Computed values

1. bunsenite (nickel oxide), (001) in-plane biaxial strain of +0.8%: revTPSS (remark: not the ground state) V/N 9.3 Å^3/atom; vs experiment: unstrained NiO (Fm-3m): volume 9.11 Å³/atom (diffraction)
2. CdSnBi2 [Pmmn]: DFT (r2SCAN) V/N 29.4 Å^3/atom